Crystal & Space group & Case & measured & Theory & Remark & Result \\
\hline
InSn$_{2}$N & R3m & - & - & SG4 & - & volume 20.1 Å³/atom \\
orthorhombic NaGaTe₂ & Cccm & - & - & PET-MAD-S 1.6 (machine-learned potential) & - & volume 32.0 Å³/atom \\
CdMnSc$_{2}$C & P4/mmm & - & - & r2SCAN & not the ground state; doubtful; without LO-TO splitting & highest zone-center phonon 695 cm-1 \\
SbNO$_{2}$F$_{6}$ & Cmmm & at 8 gigapascals & SbNO2F6 (Cmmm): a = 6.812, b = 7.352, c = 5.566 Å (150 K, X-ray diffraction, on the paper's own axes) & HSE06+D3 & doubtful: two programs disagree under rev-vdW-DF2 & lattice constant b 6.276 Å; change in volume -21.51 % \\
Co2Pt3Ni2 & I4mm & +2.4% uniaxial strain along [110] & - & HSE06 & - & volume 13.6 Å³/atom \\
LiHg2InSe2S2 & P-4 & -1% biaxial strain in the (001) plane & - & rSCAN & - & hole mass (harmonic mean over directions) 0.331 m_e \\
ordered Mg$_{0.375}$Hg$_{0.125}$Zn$_{0.5}$Se & P3m1 & -3% isotropic strain within the (0001) plane & - & HSE06 & - & lattice constant a 4.011 Å; lattice constant c 27.69 Å; density 5.023 g/cm³; mean distance to the nearest neighbour 2.483 Å; shortest distance from Zn to its first shell of neighbours 2.456 Å; longest distance from Zn to its first shell of neighbours 2.469 Å \\
Ba2AgAuIn & Imm2 & -1.2% uniaxial strain along [010] & - & r2SCAN & - & longest distance from Ag to its first shell of neighbours 3.007 Å; mean transverse strain 0.406 % \\
In6Se5S & P3m1 & - & - & PET-OMAD-S+D3(BJ) (machine-learned potential) & - & elastic constant C44 14.41 GPa; Poisson's ratio (Hill average) 0.280 \\
VTiMnO$_{4}$ & Cm & +0.8% isotropic strain within the (010) plane & - & r2SCAN & doubtful: the average over energy may be far from the value at the Fermi level itself, and can even change the other way & density of states within about 0.2 eV of the Fermi level 0.166 states/eV per atom \\
SnTaZrSe$_{6}$ & Cm & - & - & rVV10 & - & density of states within about 0.2 eV of the Fermi level 0.293 states/eV per atom \\
MgCd2F6 & P-31m & - & - & PBEsol & - & density 5.100 g/cm³; mean distance to the nearest neighbour 2.071 Å; lattice constant a 5.525 Å; lattice constant c 4.472 Å; mean distance from the Cd site to its 6 nearest neighbours 2.231 Å \\
MnCo2Ni9 & P4/mmm & - & - & MEAM (force field) & - & shear modulus (Hill average) 85.90 GPa; Young's modulus (Hill average) 223.8 GPa; elastic constant C11 261.7 GPa; elastic constant C12 152.5 GPa; elastic constant C13 153.1 GPa; elastic constant C33 261.2 GPa \\
full-Heusler GaCo$_{2}$Zr & - & - & - & PET-OMat-S (machine-learned potential) & - & volume 13.9 Å³/atom \\
Zn$_{2}$WTi$_{5}$ & I4/mmm & - & - & r2SCAN & - & volume 16.0 Å³/atom \\
AlNi$_{2}$Sr$_{2}$ & Immm & - & - & PBEsol+DMFT & - & calculated band gap 0.00 eV \\
C$_{18}$H$_{12}$N$_{4}$ & P$\bar{1}$ & at 0.5 gigapascals & C18H12N4 (P-1) at ambient pressure: volume = 11.19 Å³/atom (295 K, diffraction) & HSE06+D3 & - & volume 10.4 Å³/atom \\
carbon disulfide & P4$_{2}$/mnm & - & - & HSE06+BSE & - & binding energy of the lowest direct exciton 2.851 eV; energy of the lowest bright exciton 3.377 eV \\
Ga$_{2}$Au$_{2}$Co & P3m1 & - & - & PET-OMat-S (machine-learned potential) & - & lowest optical phonon at the zone centre (negative if imaginary) 64.93 cm⁻¹ \\
H2Mn2O3 & P-3m1 & - & - & MS-B86bl & not the ground state & magnetic moment 1.43 μB/atom \\
GaSc$_{3}$In$_{2}$N$_{6}$ & Pm & - & - & LAK & - & hole mass (harmonic mean over directions) 0.506 m_e \\
Ge$_{2}$Te$_{5}$ & C2/m & [100], [010] shear strain component = +1.8% & - & SevenNet-l3i5 (machine-learned potential) & - & energy relative to the unstrained cell 0.205 meV/atom; shear stress 0.112 GPa \\
Al$_{2}$Cu$_{4}$NiTi & Pmmm & - & - & EAM (force field) & - & volume 13.9 Å³/atom \\
Pt5CuP & P4/mmm & +2.4% uniaxial strain along [100], other dimensions held & - & BEEF-vdW & - & density of states within about 0.2 eV of the Fermi level 0.848 states/eV per atom; energy relative to the unstrained cell 6.568 meV/atom; uniaxial stress, positive in tension 5.718 GPa \\
Hg$_{3}$GeS$_{2}$Se$_{2}$ & Cmmm & lattice fixed to that of Pb$_{3}$GeS$_{2}$Se$_{2}$ & - & PBEsol & - & reflectance at 589 nm 54.88 %; refractive index at 589 nm 3.347; extinction coefficient at 589 nm 3.283; refractive index at 193 nm 1.235; extinction coefficient at 193 nm 1.283 \\
titanium triselenide & Cmcm & -1.2% isotropic strain within the (010) plane & - & r2SCAN+D3(BJ) & - & density of states within about 0.2 eV of the Fermi level 0.103 states/eV per atom; energy relative to the unstrained cell 3.065 meV/atom; mean in-plane stress, positive in tension -1.645 GPa \\
TiYCl$_{6}$ & Fm$\bar{3}$m & - & - & PBEsol & - & formation energy -1.88 eV/atom \\
PtMnLaGe$_{2}$ & I$\bar{4}$m2 & -1% isotropic strain within the (001) plane & - & HSE06 & - & calculated band gap 0.00 eV \\
V5Sb4 & I4/m & - & - & PBEsol & - & volume 17.9 Å³/atom \\
Pd$_{4}$Fe$_{3}$ & R3 & - & - & PBEsol & - & density of states within about 0.2 eV of the Fermi level 0.893 states/eV per atom; spin polarisation near the Fermi level -68.58 %; largest spin moment on one atom 2.997 μB \\
RuAlO$_{3}$ & Pm$\bar{3}$m & - & - & WC & doubtful & density of states within about 0.2 eV of the Fermi level 0.743 states/eV per atom \\
NbBiSn$_{2}$O$_{6}$ & R3 & uniaxial strain ε = +1.5% along [11$\bar{2}$0] & - & r2SCAN+rVV10 & - & hole mass (harmonic mean over directions) 0.606 m_e; energy relative to the unstrained cell 1.346 meV/atom; uniaxial stress, positive in tension 1.708 GPa \\